According to DFT-PBEsol, HfZnO3 (R3c) has a heat of formation of -2.73 eV atom⁻¹. According to DFT-r2SCAN, Zn9Hg9P2S16 (Cm) (closely spaced impurity pair) (remark: doubtful: the reference from which the result counts may be unsound) has a pair interaction energy E_int (negative values indicate attraction) of 0.253 eV. According to DFT-PBEsol, the neutral point defect V(O) (site 2 of 3) in Ti3NbO8 (Cmmm) (24 atoms per supercell, pure elements as reference) has an energy of formation of 5.56 eV. According to DFT (LDA), AlBN2 (11-20) (P3m1) (film thickness 7.1 Å) (remark: doubtful: it includes the strain energy of another functional's geometry) has a surface energy per unit area of 1.30 J/m^2. Measurements on PtSi (Pnma) find a volume of 14.79 Å³/atom (diffraction). At the SevenNet-l3i5 (machine-learned potential) level, orthorhombic PtSi (Pnma) shows a mean atomic volume of 15.4 Å³ per atom. According to PET-OMat-S (machine-learned potential), the neutral point defect V(Si) in beta-Si3N4 (28-atom cell, N-rich growth conditions) has an energy of formation of 8.52 eV. According to DFT-PBE, a nanosheet of W2TiSSe5 has a mixing enthalpy ΔH_mix with respect to Ti3SSe5 and W3SSe5 in the same 2D structure of 24.92 meV per atom. At the AM05 level, a (10-10) film of SnCu (about 7 Å thick) shows a work function Φ of 4.15 eV. At the revPBE level, Cd2SSe (110) (P4/mmm) (film thickness 8.3 Å) shows an average DOS within approximately ±0.2 eV of the Fermi level of 0.101 states/eV per atom. According to DFT-PBE, the neutral point defect V(Ta) in TaTiSi2 (P-6m2) (36 atoms per supercell, pure elements as reference) (remark: doubtful: it includes the strain energy of another functional's geometry) has an energy of formation of 1.93 eV. According to MACE-MPA-0 (machine-learned potential), NbRuBa2O6 (P4/mmm) has a mean atomic volume of 14.0 Å³ per atom. At the DFT (LDA) level, a nanosheet of Janus PtSSe (P3m1) (number of layers: 3) (remark: doubtful) shows a work function Φ of 5.81 eV. At the AM05 level, the point defect Al(Sn) (9-fold site) in Sn5Na (P-42_1m) (1 in every 20 substituted) shows an average DOS within approximately ±0.4 eV of the Fermi level of 0.215 states/eV per atom. According to MACE-MPA-0 (machine-learned potential), the neutral point defect V(Bi) in rock-salt BiY (Fm-3m) (32-atom cell, Y-rich growth conditions) has an energy of formation of 0.81 eV. As measured, CuAl2 (I4/mcm) has a volume of 14.96 Å³/atom (diffraction). According to EAM (force field), CuAl2 (C2/m) has a mean atomic volume of 13.7 Å³ per atom. According to GFN1-xTB (tight binding), Ge2Sn5Si (R3m) (remark: doubtful: the cell and its end members may not have kept one structure) has an energy relative to the composition-weighted average of GeSi3 and GeSn3 in their R3m forms of 46.00 meV per atom. At the PET-MAD-S 1.6 (machine-learned potential) level, WNbO4 (100) (Cmmm) (film thickness 14.0 Å) shows a surface energy per unit area of 1.83 J/m^2. According to DFT-r2SCAN, Ni substituting for Al (next to 10 Al and 3 Co) in Co2Al5 (P63/mmc) (1 in 20) has a ΔE_sub of 0.76 eV. At the DFT-PBEsol level, the (11-20) surface of Hf4Al2CN (P-3m1) (8.0 Å film) shows a surface energy per unit area of 2.39 J/m^2. According to DFT-PBE, a (111) surface slab of Cu (around 8 Å in thickness) has an average DOS within approximately ±0.2 eV of the Fermi level of 0.342 states/eV per atom. At the DFT-PBE level, the point defect Si(N) (site 2 of 4) in Al3ScN4 (Pm) (6.25% Si substitution) shows a total spin moment per cell of 0.999 μB and a maximum spin magnetic moment on a single atom of 0.200 μB. At the DFT-PBE level, WSiC2 (P6_3mc) shows a bulk modulus of 220 GPa. According to DFT-PBEsol, Ba6N2AsP (Fm-3m) has a heat of formation of -0.76 eV atom⁻¹. According to DFT (LDA), Ti3ScN4 (Pm-3m) has a heat of formation of -2.21 eV atom⁻¹.